## Zr4GeC2As [P-6m2]
SG4 results
computed band gap: 0.00 eV

## PtAuCuZn [Pmmm]
SevenNet-l3i5 (machine-learned potential) results
isotropic shear modulus μ (Hill approximation): 40.53 GPa
VRH-averaged elastic modulus E: 111.8 GPa
ν_H: 0.379
longitudinal acoustic velocity (polycrystalline average): 3.782 km s⁻¹
aggregate shear-wave velocity V_S: 1.667 km s⁻¹
Debye temperature Θ_D from the average sound velocity: 228.0 K

## Cs2MgH4 [I4/mmm]
PET-OMat-S+D3(BJ) (machine-learned potential) results
volume per atom: 18.9 Å3/atom
experimental value: Cs2MgH4 (Pnma): volume 23.59 Å³/atom (diffraction)

## SrLa [P4/nmm]
mBEEF results
volume per atom: 45.7 Å3/atom

## Lu2SnSe [R-3m], in the La2SnSe lattice
SCAN+rVV10 results
computed band gap: 0.00 eV

## TaAlPt3 [Cmcm]
OFR2 results
volume per atom: 15.6 Å3/atom

## Al3BAs4 [R3m]
r2SCAN+rVV10 results
E_form: -0.31 eV per atom

## Cd4BeTe5 [R3m], +2% [0001] uniaxial strain
r2SCAN results
lowest zone-center optical phonon frequency (negative if imaginary): 22.33 cm-1

## Rb2KInBr4 [P2/m], +2% uniaxial strain along [001], other dimensions held
r2SCAN results
computed band gap: 3.47 eV

## VTiCN [P2/m]
AM05 results
DOS near E_F (about ±0.2 eV): 0.419 states/eV per atom

## La2PtCuN [P4/mmm]
PET-OMat-S (machine-learned potential) results
E_form: -0.87 eV per atom

## SrCdSn2O6 [R3]
r2SCAN+D3(BJ)-ATM results
static dielectric constant κ: 10.9

## Sc4SbTe4 [C2/m], -3% uniaxial strain along [001]
LDA results
DOS near E_F (about ±0.2 eV): 0.360 states/eV per atom
E_strain: 5.087 meV atom⁻¹
uniaxial stress (tension positive): -2.132 GPa

## CoPtSi4 [P4/mmm], under 6 GPa
r2SCAN results
ρ(300 K): 13.8 micro-ohm cm

## Na3GaI4 [I4/mmm]
PET-OMat-S (machine-learned potential) results
E_form: -1.15 eV per atom

## Ti2SnN [R-3m]
LDA results
volume per atom: 14.0 Å3/atom